Simulation summary

lutetium scandium oxide in R3m by WC (remark: doubtful: it includes the strain energy of another functional's geometry) → enthalpy of formation -3.6 eV per atom
MgGeO3 in R32, +1.6% biaxial strain in the (11-20) plane by r2SCAN → unit cell dimension a 5.038 Å, c 13.56 Å, mass density 4.911 g/cm^3, mean nearest-neighbour distance 1.931 Å, minimum first-shell coordination distance d_min of Mg 1.976 Å, longest Mg–neighbour distance in the first coordination sphere 2.223 Å [observed: unstrained MgGeO3 (ilmenite, R-3): density = 4.97 g/cm³]
TaPtS3Se, atomically thin sheet, in-plane εxx = εyy = +1% by PBE → density of states within about 0.2 eV of the Fermi energy 0.632 states/eV per atom
intermetallic Au5Ag in P2/m, (001) biaxial strain, ε = +2.4% by EAM (force field) → total energy per atom referenced to zero strain 10.33 meV atom⁻¹, avg. in-plane stress (+ = tension) 3.790 GPa
Mo4SSeTe6 in P3m1 by HSE06@PBE (remark: doubtful: the step to a band edge, which was taken from another method's bands, may not hold here) → calculated Eg (direct) 0.552 eV
ordered Zr0.25Ti0.75N in Cmmm, +2% [100] uniaxial strain by r2SCAN → average volume per atom 10 Å³ per atom
intermetallic Pd4Au3Ag2Sn3 in P-3m1 by r2SCAN → average volume per atom 18 Å³ per atom
Hf2TiIrSi4 (hafnium titanium iridium silicide) in Pm by r2SCAN → unit cell dimension a 5.028 Å, b-axis length 3.783 Å, c 6.562 Å, mass density 9.444 g/cm^3, mean nearest-neighbour distance 2.505 Å, β angle of the conventional unit cell 92.15 °
intermetallic Mn6GaSn in P-6m2, FM state by PBEsol → enthalpy of formation 0.1 eV per atom
rock-salt SrTe in Fm-3m, +2% uniaxial strain along [111] by r2SCAN → total energy per atom referenced to zero strain 1.705 meV atom⁻¹, uniaxial stress σ (positive in tension) 0.870 GPa
CaVF7 in P21/m by PBE+U → largest atomic spin magnetic moment 0.000 Bohr magnetons
Hf3ZrNb2N6 (hafnium zirconium niobium nitride) in P3m1, (0001) biaxial strain, ε = -2% by PBE → calculated E_gap 0.0 eV
PbSi5C6 in P3m1 by PBE0@PBE → calculated E_gap 1.7 eV
ordered Sn0.125Ge0.125Si0.75 in R3m by HSE06 → calculated Eg (direct) 0.757 eV
Pb2Zn5S6Se in R3m by PBEsol → calculated E_gap 0.6 eV
manganese monoarsenide in F-43m by PBEsol → density of states within about 0.2 eV of the Fermi energy 0.810 states/eV per atom, mean magnitude of the group velocity on the Fermi surface 4.928 10⁵ m/s, degree of spin polarisation around EF -4.58 %, largest atomic spin magnetic moment 3.215 Bohr magnetons, E − E(Pnma) 648.5 meV atom⁻¹ [observed: MnAs (NiAs type, P63/mmc): ordered moment = 3.5 μB (powder, for Mn, 130 K, magnetic form factor extrapolated to zero scattering vector, neutron diffraction)]
intermetallic Ti4Co5Ni in P4/mmm, +2.4% [100] uniaxial strain by PET-OMat-S (machine-learned potential) → average volume per atom 13 Å³ per atom
carborundum in P3m1, +2.25% shear deformation between [0001] and [1-100] by GW (G₀W₀@PBEsol) → calculated Eg (direct) 3.737 eV [observed: unstrained SiC (cubic, F-43m): smallest direct gap = 6.0 eV (300 K)]
Cs2PbSnBr6 in P4/mmm by HSE06@PBE → calculated E_gap 1.7 eV
NbCrN2 (niobium chromium nitride) in P3m1 by PET-OMat-S (machine-learned potential) → enthalpy of formation -0.6 eV per atom
BiSbSeTe2, atomically thin sheet by PBE (remark: doubtful) → EA 4.9 eV
intermetallic TaAl2 in Fm-3m by revPBE → average volume per atom 21 Å³ per atom
MgScSe2I in I-4m2 by GW (G₀W₀@PBE) → calculated Eg (direct) 3.227 eV
B2 IrAl by BLYP (remark: doubtful) → density of states within about 0.2 eV of the Fermi energy 0.311 states/eV per atom, mean magnitude of the group velocity on the Fermi surface 3.528 10⁵ m/s
W in Fm-3m by r2SCAN → average volume per atom 16 Å³ per atom [observed: W (Im-3m): volume = 15.85 Å³/atom (diffraction)]
CSi2O6 in C2 by r2SCAN0 → calculated E_gap 9.5 eV
Hf3VO8 in Pmmm by vdW-DF-cx → largest atomic spin magnetic moment 1.065 Bohr magnetons
SnMoS4 (tin molybdenum sulfide) in P-6m2 by r2SCAN+D3(BJ) (remark: doubtful: the gap is so narrow that the bands may be inverted) → hole effective mass (harmonic mean over directions) 0.928 mₑ
intermetallic RhPt in P4/mmm, (110) biaxial strain, ε = -0.8% by optB88-vdW → calculated E_gap 0.0 eV
In3TeSeS in Cm by TPSS → hole effective mass (harmonic mean over directions) 0.264 mₑ
Sc2AlN3 (scandium aluminum nitride) in P4/mmm by PET-MAD-S 1.6 (machine-learned potential) → bulk elastic modulus 207 GPa
MgCd3Zn2O6 (magnesium cadmium zinc oxide) in Cm, (001) biaxial strain, ε = +0.8% by SevenNet-l3i5 (machine-learned potential) → total energy per atom referenced to zero strain 0.782 meV atom⁻¹, avg. in-plane stress (+ = tension) 1.063 GPa